Q: What does RPBE give for Sn$_{2}$Zr$_{3}$Ba$_{3}$C$_{2}$ (P-4m2)?
A: The average DOS within approximately ±0.2 eV of the Fermi level is 0.728 states/eV per atom.

Q: What does TPSS give for RbAgO (I4/mmm)?
A: The V/N is 25.3 Å^3/atom.
In the lab, it shows a volume of 23.74 Å³/atom (diffraction).

Q: What does GGA-PBEsol give for Al$_{3}$Pb$_{2}$ (Immm)?
A: The average DOS within approximately ±0.2 eV of the Fermi level is 0.431 states/eV per atom.

Q: What does PBE+D2 give for ordered AlP$_{0.75}$As$_{0.25}$ (Amm2) (remark: doubtful: it includes the strain energy of another functional's geometry)?
A: The heat of formation is -0.58 eV/atom.

Q: What does HSE06 give for CuSbSe2 (P3m1)?
A: The computed band gap is 0.00 eV.
In experiments on CuSbSe2 (orthorhombic, Pnma), the optical gap is 1.05 eV (single crystal, solvothermally grown).

Q: What does GGA-PBEsol give for SnHfSi2O8 (Cmmm) (on the lattice of SnGeSi2O8)?
A: The computed smallest direct gap is 3.266 eV.

Q: What does GGA-PBEsol give for SnFeBa$_{2}$O$_{6}$ (P4/mmm)?
A: The V/N is 13.1 Å^3/atom.

Q: What does PBEsol0 give for KHgSb (P63/mmc) (remark: doubtful: the step to a band edge, which was taken from another method's bands, may not hold here)?
A: The computed smallest direct gap is 0.730 eV.

Task: estimate the PET-MAD-S 1.6 (machine-learned potential) result for In$_{4}$CdZnSe$_{8}$ (C2).
Answer: heat of formation -0.74 eV/atom

Q: What does GFN1-xTB (tight binding) give for GeSi4C5 (P3m1) (on the lattice of SnSi4C5)?
A: The computed smallest direct gap is 3.030 eV.

Q: What does LDA give for SnCuO2 (P4mm) (remark: doubtful: it relaxed to a cell whose proportions differ from the given one's by over 8%)?
A: The DOS at E$_{F}$ is 0.489 states/eV per atom and the mean magnitude of the group velocity on the Fermi surface is 3.327 10⁵ m/s.

Task: estimate the LDA result for IrCo3 (P-6m2) (-2% biaxial strain in the (0001) plane).
Answer: average DOS within approximately ±0.2 eV of the Fermi level 1.282 states/eV per atom, mean magnitude of the group velocity on the Fermi surface 2.672 10⁵ m/s, DOS spin polarization near E$_{F}$ 5.06 % and max. atomic spin moment m$_{s}$ 1.581 μB

Task: estimate the rev-vdW-DF2 result for TiMo$_{2}$S$_{6}$ (C2/m).
Answer: heat of formation -1.05 eV/atom

Task: estimate the LDA result for AlGa$_{2}$In$_{3}$As$_{6}$ (P-4m2) (remark: doubtful: the gap is so narrow that the bands may be crossed or inverted).
Answer: computed smallest direct gap 0.096 eV

Q: What does GGA-PBE give for a two-dimensional crystal of CdSnO$_{2}$ (remark: doubtful)?
A: The E$_{vac}$ − E$_{VBM}$ is 3.67 eV.

Q: What does r²SCAN give for KYHf2O6 (Amm2) (on the lattice of KLaHf2O6) (remark: doubtful)?
A: The electron band mass is 0.97 m₀.

Task: estimate the PBE0 result for CoLi$_{2}$Cl$_{4}$ (Cmmm) (under uniaxial strain of +1.6% in the [100] direction, other dimensions fixed).
Answer: computed band gap 4.15 eV

Task: estimate the GGA-PBEsol result for rock salt ZrN (Fm-3m) (uniaxial strain ε = -2.4% along [110]) (remark: without LO-TO splitting).
Answer: highest phonon wavenumber at q = 0 (without LO–TO splitting) 518 cm^-1

Q: What does r²SCAN give for Ti$_{2}$ZrBa$_{3}$O$_{9}$ (P4/mmm)?
A: The V/N is 13.5 Å^3/atom.

Task: estimate the GGA-PBEsol result for InAlO$_{3}$ (R3c) (+1.6% (0001) biaxial strain, out-of-plane dimension fixed).
Answer: electron band mass 0.27 m₀

Q: What does LDA give for C (R-3m) (started as R-3m (form 1))?
A: The V/N is 8.8 Å^3/atom.
Measurements on C (Fd-3m) find a volume of 5.67 Å³/atom (diffraction).

Task: estimate the GGA-PBE result for Ta3Mn3Al2 (R3m) (on the lattice of V3Mn3Al2).
Answer: average nearest-neighbor distance ⟨d$_{NN}$⟩ 2.477 Å and mean distance between the tantalum site and the 8 closest atoms 2.586 Å

Task: estimate the GGA-PBEsol result for Ga$_{2}$InScO$_{6}$ (P3m1) (6 GPa) (remark: without LO-TO splitting).
Answer: highest phonon wavenumber at q = 0 (without LO–TO splitting) 743 cm^-1

Task: estimate the GGA-PBEsol result for GeHf$_{2}$O$_{6}$ (C222).
Answer: heat of formation -2.77 eV/atom